Simulation summary

DFT (PBE) gives an aluminum substitutional on silicon (AlSi) (site 1 of 2) in ordered Hf0.5Zr0.5SiO4 [#119] (on 1 of 6 sublattice sites) (remark: doubtful: the moment doesn't fit the electron count, so bands are partly filled on this k-mesh) a calculated largest eigenvalue gap in the neighborhood of the Fermi level of 4.524 eV and a calculated highest occupied to lowest unoccupied eigenvalue gap of 0.000 eV. DFT (PBE) predicts that HfTaN2 [P-6m2] has a lattice parameter a of 3.043 Å and a unit-cell edge length c of 5.573 Å. DFT-LDA predicts that ordered In0.5Al0.5MnGe [#99] has a density of electronic states g(E) within roughly 0.4 eV on either side of the Fermi level of 0.644 states/eV per atom, a spin polarisation near the Fermi level of -25.28 % and a largest atomic spin magnetic moment of 1.900 μ_B. DFT (PBEsol) predicts that the CuPt-ordered In0.5Al0.5P(11-20) surface [#160] (8.0 Å thick) has a calculated smallest direct gap of 1.698 eV. When In0.5Al0.5P (zincblende random alloy, F-43m) is measured, the smallest direct gap is 2.6 eV (film, low-temperature optical absorption). WC+SOC predicts that the delta-hafnium nitride(001) surface (4.5 Å thick) has a density of electronic states g(E) within roughly 0.2 eV on either side of the Fermi level of 0.479 states/eV per atom. HSE03 gives the Ag4TiS4(100) surface [#121] (11.8 Å thick) a calculated smallest direct gap of 1.580 eV. rev-vdW-DF2 predicts that Pb substituting for Sb in ScGe2SbTe5 [P3m1] (1 in 4) has a lattice parameter a of 4.203 Å, a unit-cell edge length c of 17.25 Å, an average distance from the dopant site to its 6 nearest neighbors of 3.200 Å and an atomic volume change ΔΩ/Ω_0 of 0.564 %. DFT (PBE) gives the ZrMoN2(11-20) surface [#187] (3.7 Å thick) a calculated VBM–CBM gap of 0.00 eV. LAK gives Bi3SbSn4O14 [#166] a hole effective mass m_h* harmonically averaged over directions of 3.903 m₀. rev-vdW-DF2 predicts that MnBi2Se2Te2 [#160] has a lattice parameter a of 4.195 Å, a unit-cell edge length c of 39.58 Å, a theoretical density of 7.317 g cm⁻³, a nearest-neighbor distance averaged over all atoms of 2.887 Å and an average interlayer spacing of 13.19 Å. TPSS predicts that the (11-20) surface of GaAlP2 [P3m1] (5.8 Å film) has a VBM depth below vacuum of 5.75 eV. DFT (PBEsol) gives ordered Ge0.5Si0.5O2 [#31] an electron effective mass m* of 0.37 m₀.